First-principles data

r2SCAN meta-GGA predicts that RuPdGeSi in P21, #4 has a volume of 14.0 Å³ per atom. optB88-vdW gives lithium gallium disulfide (110) in I-42d, #122 (4.0 Å thick layer) an electron affinity of 3.36 eV. EAM (force field) predicts that the (10-11) surface of AgAl4 in R-3m (5.0 Å film) has a surface energy of 1.07 J/m². DFT (PBEsol) gives C40 tantalum disilicide (0001) in P6222, #180 (4.4 Å thick layer) a work function of 4.43 eV. In experiments on TaSi2 (P6222), the work function is 4.71 eV (298 K). r2SCAN+D4 gives a sheet of tetradymite-type Sb2SeTe2 in R-3m (1 layer) a theoretical band gap of 0.89 eV. In experiments on bulk Sb2SeTe2 (R-3m), the band gap is 0.34 eV (296 K, optical transmission). PBE0@PBE gives InGaAlP3 (11-20) in P3m1, #156 (8.0 Å thick layer) a theoretical band gap of 2.76 eV. DFT (PBE) predicts that the (11-20) surface of SrHfCO in R3m (5.2 Å film) has a theoretical smallest direct gap of 0.520 eV. DFT (PBE) predicts that HfTa2O6 (10-10) in P-3m1, #164 (9.4 Å thick layer) has a surface energy of 0.64 J/m². optB86b-vdW predicts that a free-standing 2D crystal of TaSTe in R3m, #160 (2-layer-thick film) (remark: doubtful) has a work function of 5.06 eV. r2SCAN meta-GGA predicts that the (001) surface of monoclinic ZrO2 in P21/c (5.3 Å film) (remark: doubtful: the cells may differ in a second way, such as a distortion that only some of them made, so their differences needn't come from the stated change) has a surface energy of 1.37 J/m². When ZrO2 (monoclinic, P21/c) is measured, the mean surface energy is 1.9 J/m² (surface enthalpy, derived from calorimetric data). DFT (PBE) gives a neutral C vacancy in Zr3CN in R3c, #161 (30-atom supercell) a density of states within about 0.4 eV of the Fermi level of 0.650 states/eV per atom. PET-MAD-S 1.6 (machine-learned potential) gives Zn5SeTe4 in I-4 a shear modulus (Hill average) of 25.11 GPa, a Young's modulus (Hill average) of 64.32 GPa, an elastic constant C11 of 76.70 GPa, an elastic constant C12 of 32.06 GPa, an elastic constant C13 of 38.07 GPa and an elastic constant C33 of 70.49 GPa. SevenNet-0 (machine-learned potential) predicts that ScTi3N4 in Pm-3m, #221 has a formation energy of -1.82 eV per atom. PBE+D3(BJ) predicts that NaBiCl4 in C2/m (remark: doubtful) has a mean electron effective mass of 0.86 electron masses. WC predicts that a neutral Ga vacancy (site 1 of 3) in In3Ga5As8 in Amm2, #38 (32-atom simulation cell, with respect to the elemental phases) (remark: doubtful: it includes the strain energy of another functional's geometry) has a formation energy of 2.54 eV. PET-MAD-S 1.6 (machine-learned potential) gives Cs2LiGaF6 in P-3m1 a formation energy of -3.11 eV per atom.